When LaCO (C2/m) is measured, the formation enthalpy is -1339 kJ/mol for La2O2C2 (CO equilibrium pressure over La2O3 + C).
Task: estimate the r2SCAN meta-GGA result for LaCO (space group C2/m).
Answer: heat of formation -2.13 eV atom⁻¹

Q: What does r2SCAN meta-GGA give for Ti5Si2C3 (space group R-3m)?
A: The mass density is 4.46 g/cm^3, the decomposition energy (negative if stable) is 12 meV atom⁻¹, the atomization energy per atom is 6.45 eV atom⁻¹ and the DOS at EF is 0.27 per eV per atom.